Calculations on hexagonal Nb7Mn6B6C2 (P6/m) with DFT-PBE yield an E_form of -0.45 eV per atom. With DFT (LDA), we obtain for orthorhombic SnGe2O6 (C222) (keeping the SnSi2O6 lattice) (remark: doubtful) a direction-averaged hole mass mh (harmonic mean) of 3.354 mₑ. Calculations on rhombohedral Li7NbO6 (R3) with DFT-HSE06 yield a calculated minimum direct band gap of 5.511 eV. Calculations on hexagonal TaNbN2 (P-6m2) ((11-20) in-plane biaxial strain of +1%) with PET-MAD-S 1.6 (machine-learned potential) (remark: without LO-TO splitting) yield a top zone-centre optical mode of 639 cm-1. Calculations on rhombohedral PbSnO2 (R3m) with r²SCAN+rVV10 yield a calculated minimum direct band gap of 1.557 eV. Calculations on orthorhombic Ba4Ti2PtO10 (Cmce) (uniaxial [010] strain of +2%) with DFT-PBEsol (remark: doubtful) yield an electron effective mass of 1.55 mₑ. Calculations on hexagonal Ru2PtNi (P-6m2) with DFT-PBEsol yield a minimum optical phonon frequency ω_min at the Γ point (imaginary modes negative) of 111.0 cm-1. With DFT (LDA), we obtain for rhombohedral SnSi4C3Ge2 (R3m) (under 4 GPa) a density of states within about 0.2 eV of the Fermi energy of 0.133 states/eV per atom. Calculations on rhombohedral Zn2SnGeO6 (R3) with DFT-PBEsol yield a compression modulus of 200 GPa. With DFT (LDA), we obtain for trigonal MnMo2CoGe2 (P3m1) a density of states within about 0.2 eV of the Fermi energy of 0.689 states/eV per atom, a spin polarization P close to the Fermi level of -3.29 % and a largest local magnetic moment (spin contribution) of 2.453 μB. Calculations on monoclinic YSc2N3 (C2/m) ((100) in-plane biaxial strain of +1%) with DFT-r2SCAN yield an average volume per atom of 12.7 Å^3/atom. Calculations on LiNiO2 (C2/m) (+1.5% biaxial strain in the (100) plane) with DFT-PBEsol (remark: doubtful) yield an a-axis lattice constant of 5.091 Å, an average distance from each atom to its closest neighbor of 1.947 Å, a shortest center-to-vertex distance in the Ni coordination polyhedron of 1.898 Å, a longest Ni–X distance (X = first-shell neighbor) of 2.093 Å and a lattice strain Δd/d0 of the (100) planes of -1.044 %. Calculations on monoclinic YAlO3 (yttrium monoaluminate) (Cc) with BLYP (remark: doubtful) yield a direction-averaged hole mass mh (harmonic mean) of 2.748 mₑ. With HSEsol, we obtain for cubic lead hafnium oxide (Pm-3m) (optimized from Pm-3m input geometry) a calculated minimum direct band gap of 3.439 eV. In the lab, PbHfO3 (perovskite, Pbam) shows a band gap of 3.4 eV (optical measurement). Calculations on tetragonal SrPbTi2O6 (P4/mmm) with AM05 yield an E_form of -2.82 eV per atom. Calculations on rutile tungsten(IV) oxide with DFT (LDA) yield a density of states within about 0.2 eV of the Fermi energy of 0.247 states/eV per atom. With rev-vdW-DF2, we obtain for orthorhombic CuO (copper monoxide) (Cmce) ((001) in-plane biaxial strain of -1.2%) an average volume per atom of 10.2 Å^3/atom. Experiment gives unstrained CuO (C2/c) a volume of 10.13 Å³/atom (diffraction). With r²SCAN+D3(BJ), we obtain for alpha-trigermanium tetranitride (under 16 GPa) a calculated minimum direct band gap of 3.642 eV. Calculations on Sr2ZrGeO6 (Fm-3m) with DFT-r2SCAN yield an average volume per atom of 12.5 Å^3/atom. Calculations on a sheet of PbSiSe2Te with DFT-HSE06 (remark: doubtful: this k-mesh is coarse for a metal) yield a work function φ of 6.21 eV. With DFT-r2SCAN, we obtain for monoclinic NbHf3O8 (P2/m) (+3% uniaxial deformation along [010], cell otherwise fixed) an energy relative to the unstrained structure of 15.00 meV per atom and a uniaxial stress (+ tensile, − compressive) of 12.95 GPa. Calculations on hexagonal Laves phase HfFe2 with PET-OMat-S (machine-learned potential) yield an average volume per atom of 13.9 Å^3/atom. Calculations on tetragonal Pt2CuAl (P4/mmm) ((100) in-plane biaxial strain of +1%) with DFT (LDA) yield a density of states within about 0.2 eV of the Fermi energy of 0.204 states/eV per atom and an average electron speed at the Fermi level of 5.723 10⁵ m/s. Calculations on Ag6O2ClBr (P4/mmm) with PBE+D3(BJ) (remark: doubtful) yield a density of states within about 0.2 eV of the Fermi energy of 0.151 states/eV per atom.